Relaxed structures from a DFT study of interstitial Ar in LiTaO3 (R3c)

They can include metastable forms and reference structures, such as a clean host or a free molecule. Learned potentials proposed many of the starting structures, and made any amorphous part.

A periodic cell (ArLi16O48Ta16, charge +4), relaxed in r2SCAN with forces of up to 0.26 eV/Å left:
81
Lattice="5.1374 -8.8982 0 -5.1374 -8.8982 0 -5.1374 -2.9661 -9.201" pbc="T T T"
Li -5.074 -3.055 -9.173
Li -7.662 -16.284 -9.141
Li -2.468 -16.102 -9.021
Ta -5.133 -14.838 -8.495
Ta -7.644 -10.445 -8.452
Ta -2.613 -10.42 -8.466
Ta -5.144 -5.94 -8.513
O -4.229 -19.459 -7.598
O -6.789 -15.082 -7.551
O -4.492 -13.283 -7.553
O -7.096 -8.835 -7.588
O -4.116 -16.146 -7.543
O -1.638 -15.037 -7.525
O -6.718 -11.748 -7.484
O -1.624 -11.719 -7.482
O -4.281 -10.516 -7.535
O -1.971 -8.877 -7.514
O -4.516 -4.373 -7.546
Li -7.735 -13.403 -7.377
O -4.172 -7.183 -7.407
Li -5.143 -17.777 -6.954
Li -2.571 -13.415 -6.89
Li -5.195 -8.812 -6.896
Ta -5.043 -11.777 -6.274
Ta -0.056 -11.838 -6.27
Ta -2.598 -16.343 -6.209
Ta -2.557 -7.443 -6.197
Li -5.132 -5.978 -5.442
O -3.158 -14.76 -5.258
O -5.911 -13.307 -5.25
O -1.007 -13.16 -5.261
O -6.06 -7.678 -5.288
O -3.404 -3.139 -5.322
O -3.588 -17.603 -5.203
O -3.469 -12.025 -5.232
O -5.794 -10.384 -5.215
O -0.63 -10.325 -5.246
O -3.56 -8.726 -5.181
O -0.912 -7.599 -5.243
O -3.162 -5.861 -5.158
Li -4.953 -14.973 -4.687
Li -2.59 -19.171 -4.555
Li -2.559 -10.354 -4.542
Ta -2.322 -4.299 -4.289
Ta -2.663 -13.303 -3.925
Ta -5.157 -8.882 -3.921
Ta -0.066 -8.9 -3.93
Ar 0.516 -13.075 -3.138
O -4.304 -13.564 -2.969
O 0.477 -7.278 -2.971
O -1.97 -2.958 -2.968
O -1.664 -18.007 -2.95
O -1.747 -14.723 -2.861
O -1.974 -11.835 -2.905
O -4.18 -10.201 -2.902
O 1.02 -10.123 -2.936
O -1.67 -9.161 -2.936
O -4.584 -7.306 -2.936
O -1.943 -5.716 -2.646
Li 2.36 -7.552 -2.522
Li -2.707 -7.593 -2.361
Li -0.051 -2.974 -2.284
Li -0.148 -11.298 -2.057
Ta -0.362 -15.03 -1.601
Ta -2.663 -10.394 -1.595
Ta 2.583 -10.362 -1.603
Ta 0.081 -5.949 -1.52
O -2.78 -5.158 -1.54
O -3.491 -6.197 -0.857
O 1.498 -11.646 -0.665
O -0.6 -13.435 -0.593
O -3.56 -11.714 -0.574
O -1.006 -10.601 -0.585
O -3.213 -8.814 -0.638
O 1.901 -8.831 -0.634
O -0.98 -7.237 -0.582
O 1.709 -6.127 -0.617
O -0.55 -4.389 -0.606
O -0.931 -1.702 -0.64
O -1.003 -16.339 -0.528
Li -0.016 -8.961 -0.113
